First-principles data

compound & symmetry & case & method & remark & result & observed \\
\hline
MoNb$_3$S$_8$ & Cm, #8 & isolated sheet, 1 layer & PBE+D3(BJ) & - & work function 5.98 eV & - \\
Y2O2Te & I4/mmm & (100) surface, 3.9 Å film & DFT-PBEsol & - & ionization energy 4.49 eV & - \\
RbF (rubidium fluoride) & - & slab model of the (001) surface, about 11 Å thick, with Ag for the outermost Rb & DFT (LDA) & - & electron affinity χ 5.13 eV & - \\
Ni$_3$VScN$_5$ & Amm2, #38 & - & DFT-PBEsol & - & mass density 4.147 g cm⁻³; average nearest-neighbor distance ⟨d$_{NN}$⟩ 1.780 Å; lattice constant a 3.186 Å; b-axis lattice constant 9.165 Å; lattice constant c 9.378 Å; average distance from V to its 3 nearest neighbors 1.799 Å & - \\
CaCu5-type Cu$_5$Y & - & neutral vacant Y site, 36-atom cell, Cu-rich & PET-MAD-S 1.6 (machine-learned potential) & - & formation energy E$_f$ 2.08 eV & - \\
Nb4Se7Te & P3m1 & Ta substituting for Nb (site 4 of 4), 1 in 12 & PBE+D3(BJ) & - & energy of substitution 0.15 eV & - \\
GeAs$_5$Te$_9$ & Cm, #8 & middle pair & DFT (LDA) & doubtful: it includes the strain energy of another functional's geometry & pairwise interaction energy ΔE$_{int}$ (positive = repulsive) -0.048 eV & - \\
Mo2Se3Te & P3m1 & neutral Mo vacancy (next to 3 Se and 3 Te), 24-atom cell & DFT-PBE & doubtful: the moment doesn't fit the electron count, so bands are partly filled on this k-mesh & net spin magnetisation per cell 0.700 μ_B; maximum local spin moment 0.054 μ_B & - \\
Nb$_3$TaAl$_4$O$_{16}$ & Immm, #71 & Ge-for-Al substitution (site 1 of 2), 1 in 4 & mBJ & - & calculated widest DOS gap near the Fermi level E$_F$ 1.438 eV; calculated energy gap between occupied and unoccupied states 0.877 eV & - \\
ZnCd$_2$Mg$_3$Se$_6$ & Cm, #8 & - & PET-OMat-S (machine-learned potential) & - & shear modulus (VRH average) 16.82 GPa; VRH-averaged elastic modulus E 44.97 GPa; ν$_{VRH}$ 0.337 & - \\
AlB$_2$N$_3$ & Cm, #8 & (010) slab, 4.0 Å film & DFT-PBE & - & average nearest-neighbor distance ⟨d$_{NN}$⟩ 1.549 Å; height difference between the highest and lowest nuclei in the film 2.803 Å; shortest interatomic distance 1.441 Å & - \\
diamond (carbon) & - & - & DFT-r2SCAN & - & calculated widest DOS gap near the Fermi level E$_F$ 4.327 eV; calculated energy gap between occupied and unoccupied states 4.327 eV & band gap = 5.47 eV (diamond) \\
NiMo & - & slab model of the (101) surface, about 11 Å thick ({111} on the underlying cubic axes) & DFT (LDA) & - & electronic DOS in a window of about ±0.2 eV centered on the Fermi energy 1.002 states/eV per atom & - \\
SrBaNaO$_6$Cl & F$\bar{4}$3m, #216 & - & DFT-PBE & - & average volume per atom 12.9 Å^3/atom & - \\
LaLiSb$_2$ & P4/nmm, #129 & (100) slab, 8.7 Å film & DFT-PBEsol & - & average nearest-neighbor distance ⟨d$_{NN}$⟩ 2.840 Å; height difference between the highest and lowest nuclei in the film 6.503 Å; shortest interatomic distance 2.554 Å & - \\
TiAgSc$_2$N$_4$ & P$\bar{6}$m2, #187 & C-for-N substitution (5-fold site), 25% C & DFT-PBEsol & - & electronic DOS in a window of about ±0.4 eV centered on the Fermi energy 0.367 states/eV per atom & - \\
BiIn$_2$ & P6$_3$/mmc, #194 & - & DFT-PBE & - & electronic DOS in a window of about ±0.4 eV centered on the Fermi energy 0.428 states/eV per atom & - \\
Al$_2$TeSe & - & Bi-for-Se substitution in a sheet, 1 in 9 & DFT-PBEsol & doubtful & ionization energy 5.15 eV & - \\
wurtzite indium nitride & P6$_3$mc, #186 & (10$\bar{1}$0) slab, 12.3 Å film & DFT-HSE06 & - & electron affinity χ 4.79 eV & InN (P63mc): electron affinity = 5.8 eV (approximate value) \\
CuAl & P4/mmm, #123 & - & revPBE+D3(BJ) & - & electronic DOS in a window of about ±0.4 eV centered on the Fermi energy 0.277 states/eV per atom & - \\
Zn$_2$CdSe$_3$ & P6$_3$mc, #186 & (10$\bar{1}$0) slab, 10.6 Å film & HSE06@PBE & - & calculated energy gap 2.25 eV & - \\
Si$_4$GeC$_3$ & P$\bar{4}$3m, #215 & P-for-Ge substitution, 1 in 4 & DFT-PBE & - & energy of substitution -2.60 eV & - \\
MoTa$_2$CN$_2$ & Amm2, #38 & (010) slab, 13.6 Å film & DFT-r2SCAN & - & work function 4.48 eV & - \\
In2AlGaO6 & R3 & - & MACE-MPA-0 (machine-learned potential) & - & polycrystalline shear wave velocity 3.571 km s⁻¹; θ$_D$ from the mean sound velocity 533.4 K & - \\
AgYSi & P$\bar{6}$2m, #189 & (10$\bar{1}$0) slab, 12.0 Å film & DFT-PBEsol & - & average nearest-neighbor distance ⟨d$_{NN}$⟩ 2.727 Å; height difference between the highest and lowest nuclei in the film 10.90 Å; shortest interatomic distance 2.633 Å & - \\
Al$_3$InO$_6$ & R3, #146 & neutral vacant O site (4-fold site), 40-atom cell, from the pure elements & RPBE+D3 & doubtful: it includes the strain energy of another functional's geometry & formation energy E$_f$ 4.47 eV & - \\
InAlSSe & - & sheet & DFT-r2SCAN & doubtful & ionization energy 5.75 eV & - \\
Ta$_2$LuYO$_8$ & P2, #3 & neutral Lu interstitial, 24-atom cell, from the pure elements & optB88-vdW & doubtful: it includes the strain energy of another functional's geometry & formation energy E$_f$ 3.00 eV & - \\
AlVO$_4$ (aluminium vanadate) & I$\bar{4}$m2, #119 & (100) slab, 3.7 Å film & DFT-PBE & - & E$_{surf}$ 0.22 J/m2 & - \\
AgLiCl2 & R-3m & (10-10) surface, 6.5 Å film & HSE06@PBE & - & calculated energy gap 2.73 eV & - \\
Al$_3$In$_3$N$_4$P$_2$ & P3m1, #156 & neutral vacant In site (site 2 of 3), 36-atom cell & DFT-r2SCAN & - & average outward relaxation of the first-neighbor shell around the defect -0.382 Å; largest atomic shift in the host crystal 0.576 Å & - \\
Sb$_2$Te$_3$ (antimony(III) telluride) & R$\bar{3}$m, #166 & isolated sheet, 2 layers & DFT-HSE06 & - & electron affinity χ 4.24 eV & - \\